First-principles data

Calculations on CsLaSnI6 (P312) with r2SCAN+rVV10 (remark: has imaginary modes; without LO-TO splitting) yield a maximum zone-center phonon frequency (no LO-TO splitting) of 145 cm^-1.
Calculations on monoclinic barium hexaselenodiphosphate(IV) (P2₁/c) with r2SCAN+rVV10 (remark: without LO-TO splitting) yield a maximum zone-center phonon frequency (no LO-TO splitting) of 482 cm^-1.
Calculations on SrRh2Ge2 (I4/mmm) with r2SCAN (remark: without LO-TO splitting) yield a maximum zone-center phonon frequency (no LO-TO splitting) of 258 cm^-1.
Calculations on beta-technetium(III) chloride with PBEsol+U (remark: without LO-TO splitting) yield a maximum zone-center phonon frequency (no LO-TO splitting) of 341 cm^-1.
With r2SCAN, we obtain for tetragonal gallium orthotantalate (I4₁md) (remark: without LO-TO splitting) a maximum zone-center phonon frequency (no LO-TO splitting) of 869 cm^-1.
Calculations on Sc2Au2Sn (P4/mbm) with r2SCAN (remark: has imaginary modes; without LO-TO splitting) yield a maximum zone-center phonon frequency (no LO-TO splitting) of 247 cm^-1.
Calculations on orthorhombic Sr₂La₂O₅ (Cmce) with r2SCAN (remark: without LO-TO splitting) yield a maximum zone-center phonon frequency (no LO-TO splitting) of 516 cm^-1.
In experiments on Y2CoMnO6 (P21/c), the highest zone-centre phonon is 634 cm⁻¹ (polycrystal, 10 K, Raman). Calculations on monoclinic Y₂CoMnO₆ (P2₁/c) with r2SCAN+U (remark: without LO-TO splitting) yield a maximum zone-center phonon frequency (no LO-TO splitting) of 626 cm^-1.
Calculations on PdCr2O6 (Pnnm) with r2SCAN+U (remark: without LO-TO splitting) yield a maximum zone-center phonon frequency (no LO-TO splitting) of 684 cm^-1.
With r2SCAN, we obtain for AgZn2BO4 (I-42m) (remark: without LO-TO splitting) a maximum zone-center phonon frequency (no LO-TO splitting) of 869 cm^-1.
With r2SCAN, we obtain for tetragonal Ag₂RhF₆ (P4₂/mnm) (remark: has imaginary modes; without LO-TO splitting) a maximum zone-center phonon frequency (no LO-TO splitting) of 528 cm^-1.
With r2SCAN, we obtain for cubic Ba₆CeO₈ (Fm3̄m) (remark: without LO-TO splitting) a maximum zone-center phonon frequency (no LO-TO splitting) of 507 cm^-1.
With r2SCAN, we obtain for orthorhombic CrUSe₃ (Pnma) (remark: without LO-TO splitting) a maximum zone-center phonon frequency (no LO-TO splitting) of 243 cm^-1.
With r2SCAN, we obtain for orthorhombic silver potassium carbonate (Ibca) (remark: without LO-TO splitting) a maximum zone-center phonon frequency (no LO-TO splitting) of 1554 cm^-1.
Calculations on beta-sodium acid sulfate with r2SCAN (remark: without LO-TO splitting) yield a maximum zone-center phonon frequency (no LO-TO splitting) of 3211 cm^-1.
Calculations on LaI (P63/mmc) with r2SCAN+rVV10 (remark: without LO-TO splitting) yield a maximum zone-center phonon frequency (no LO-TO splitting) of 139 cm^-1.